First-principles data

- PdNbGe in Pnma: HSEsol V/N 15.4 Å³ per atom
- ZnAgPS4 in I-4: PBEsol V/N 21.4 Å³ per atom [experimental value: ZnAgPS4 (Pna21): volume 20.59 Å³/atom (diffraction)]
- CoRu3 in P63/mmc: vdW-DF-C09 V/N 12.6 Å³ per atom
- WSrO4 in P2/c: r2SCAN V/N 14.0 Å³ per atom
- Sn in Cmcm: GFN1-xTB (tight binding) V/N 37.2 Å³ per atom [experimental value: Sn (I41/amd): volume 27.05 Å³/atom (diffraction)]
- FeMo2Ta3 in P4/mmm: r2SCAN V/N 16.0 Å³ per atom
- Ga2Ca3Ge4 in C2/m: PBEsol V/N 21.6 Å³ per atom
- InZn3Pt4Mg4 in P-43m: HISS V/N 19.4 Å³ per atom
- RuNiCo6Rh4 in P-1: r2SCAN (remark: doubtful) V/N 12.3 Å³ per atom
- Li2AlPt3Pd6 in C2/m: r2SCAN-L V/N 14.7 Å³ per atom
- orthorhombic CsO4I in Pnma: HSE06 V/N 22.5 Å³ per atom [experimental value: volume 21.20 Å³/atom (diffraction)]
- Ba2NiH4 in I4/mmm: PET-OMat-S (machine-learned potential) V/N 17.6 Å³ per atom
- Nb4Si4Bi3Sb in I4mm: PET-OMat-S (machine-learned potential) V/N 19.6 Å³ per atom
- Rh3NiMo4Ti8 in Pm-3m: PBEsol V/N 14.5 Å³ per atom
- ordered Al0.25Ga0.75P0.25As0.5Sb0.25 in P1: PET-OMat-S (machine-learned potential) V/N 24.4 Å³ per atom
- TiHfGe in I4/mmm: r2SCAN V/N 17.6 Å³ per atom
- Ni2MnSr3O9 in P-3m1: PBEsol (remark: doubtful) V/N 10.7 Å³ per atom
- Co2TiSc in Fm-3m: PBEsol V/N 13.6 Å³ per atom
- La2CaAs2 in P4/mbm: r2SCAN+D3(BJ) V/N 27.4 Å³ per atom
- Ga6PdPtBa2 in R-3m: PBEsol V/N 22.0 Å³ per atom
- Li2H8AsPC2O6 in P21: MACE-MPA-0+D3(BJ) (machine-learned potential) V/N 10.6 Å³ per atom
- Ba2PtGa in R3m: r2SCAN V/N 39.1 Å³ per atom
- PtTe in P63/mmc: r2SCAN V/N 21.9 Å³ per atom [experimental value: volume 19.93 Å³/atom (diffraction)]
- Lu4Sr3O9 in R32: PBEsol V/N 15.2 Å³ per atom
- Ni2RuW in I-4m2: PBEsol V/N 12.4 Å³ per atom
- Mo13V2 in P-1: r2SCAN V/N 15.3 Å³ per atom
- GaHfSc2 in P4/mmm: PBEsol V/N 20.3 Å³ per atom
- In4Ni4CaNa in P-1: HISS V/N 19.8 Å³ per atom
- anti-ReO3-type Na3N: MACE-MPA-0 (machine-learned potential) V/N 26.9 Å³ per atom [experimental value: volume 26.37 Å³/atom (293 K, diffraction)]
- ZnSrO2 in Cmcm: WC V/N 13.7 Å³ per atom [experimental value: ZnSrO2 (Pnma): volume 13.90 Å³/atom (diffraction)]
- Cd5S2SeTe2 in Cm: HSE06 V/N 29.8 Å³ per atom
- AlNiHf4 in P4/mcc: PET-OMat-S (machine-learned potential) V/N 19.1 Å³ per atom